WNbCSn in P-6m2; PET-MAD-S 1.6 (machine-learned potential); lowest optical phonon at the zone centre (negative if imaginary) 55.82 cm⁻¹
ZrS3 in P2_1/m, No. 11, -2.4% biaxial strain parallel to (001); HSE06+D3(BJ); theoretical smallest direct gap 1.763 eV [measured: unstrained ZrS3 (ZrSe3 type, P21/m): smallest direct gap = 2.57 eV (single crystal, E perpendicular to b, optical absorption)]
La2Cr4SiGe3C2 in I4mm, No. 107; MACE-MPA-0 (machine-learned potential); volume 15.3 Å³ per atom
Hg3SeTe2 in I-4m2, No. 119, uniaxial strain ∥ [100]: -0.75%; HISS+SOC; volume 32.2 Å³ per atom
Ba2CoGa in R3m; MS-B86bl; density of states within about 0.2 eV of the Fermi level 1.205 states/eV per atom
CdIn2SnN4 in I-42m, No. 121, constrained to the CdIn2GeN4 lattice; DFT (PBEsol); lowest optical phonon at the zone centre (negative if imaginary) 101.5 cm⁻¹
AlB2-type ScZn2; DFT (LDA); density of states within about 0.2 eV of the Fermi level 0.713 states/eV per atom; mean Fermi velocity 4.585 10⁵ m/s
In2Ga3AlAs6 in P-4m2, No. 115; DFT (r2SCAN); volume 24.6 Å³ per atom
Sn3Ge2Si3 in Cm; DFT (PBEsol); bulk modulus 62 GPa
La6Cu2SiGeSe14 in P3, No. 143; hybrid DFT (HSE06); theoretical smallest direct gap 2.504 eV
hexagonal GaP, +1.5% (11-20) biaxial strain, out-of-plane dimension fixed; r2SCAN+D3(BJ)-ATM; mean electronic relative permittivity 9.354; long-wavelength refractive index (mean over directions) 3.058 [measured: unstrained GaP (cubic, F-43m): electronic permittivity = 9.1; unstrained GaP (zincblende, F-43m): refractive index = 3.452 (about 540-590 nm where possible)]
Ti2C in P-31m, No. 162; optPBE-vdW; energy of formation -0.65 eV per atom
In2Al3P5 in I-4m2, No. 119, P = 2 GPa; DFT (LDA) (remark: without LO-TO splitting); top optical phonon 460 cm⁻¹
MnPb4 in Im-3m, No. 229; PBEsol+SOC; density of states within about 0.2 eV of the Fermi level 0.494 states/eV per atom; largest spin moment on one atom 3.510 μB; largest orbital moment on one atom, in size 0.126 μB
HfV2C2 in Immm, No. 71; HISS+SOC; theoretical band gap 0.00 eV
MgZrAg in P63/mmc; PET-MAD-S 1.6 (machine-learned potential); bulk modulus 78 GPa
NbPt6Sn in P4/mmm, No. 123; MACE-MPA-0 (machine-learned potential); energy of formation -0.51 eV per atom
Zn3WN4 in I-42m, -3% biaxial strain in the (100) plane; DFT (r2SCAN); volume 11.9 Å³ per atom
CsRb2As in Fm-3m; PET-OMAD-S (machine-learned potential); volume 37.7 Å³ per atom
CuAgGeS2Te in Cm, No. 8; N12; mean electron mass 0.11 electron masses
ScSeF in P4/nmm, No. 129; PET-MAD-S 1.6 (machine-learned potential); shear modulus (Hill average) 44.77 GPa; Young's modulus (Hill average) 117.5 GPa; elastic constant C11 158.0 GPa; elastic constant C12 99.40 GPa; elastic constant C13 70.39 GPa; elastic constant C33 149.2 GPa
spinel Si3N4; DFT (LDA); energy of formation -1.44 eV per atom [measured: formation enthalpy = -776 kJ/mol (powder, oxide melt drop solution calorimetry)]
Mg2ZnO3 in Cc; DFT (r2SCAN); volume 11.8 Å³ per atom
K2MgZnSTe2 in Cm, No. 8; hybrid DFT (HSE06); theoretical smallest direct gap 3.030 eV
NaTlTeSe4 in Cm, No. 8; hybrid DFT (HSE06); theoretical smallest direct gap 1.407 eV
AgAl4 in R-3m, No. 166, uniaxial strain ∥ [11-20]: +1%; hybrid DFT (HSE06); volume 16.6 Å³ per atom
MgHg6Te7 in R3m, No. 160, uniaxially strained by +1.6% along [0001], zero transverse strain; DFT (r2SCAN); lowest optical phonon at the zone centre (negative if imaginary) 13.26 cm⁻¹
Rh2AlSi2 in P-3m1, No. 164; MACE-MPA-0 (machine-learned potential); bulk modulus 184 GPa
Hg4Zn2S3Se3 in P3m1, No. 156, -0.75% biaxial strain parallel to (0001); DFT (LDA); volume 24.2 Å³ per atom
SnGeSe4 in C2/m, No. 12, +1.5% biaxial strain parallel to (100); N12-SX; theoretical band gap 0.86 eV
Zr2TaSiC4 in P3m1, No. 156, +3% biaxial strain parallel to (11-20); DFT (r2SCAN); strain normal to the (11-20) plane -2.163 %
BaYPd2Al4 in Amm2, No. 38; BEEF-vdW; energy of formation -0.56 eV per atom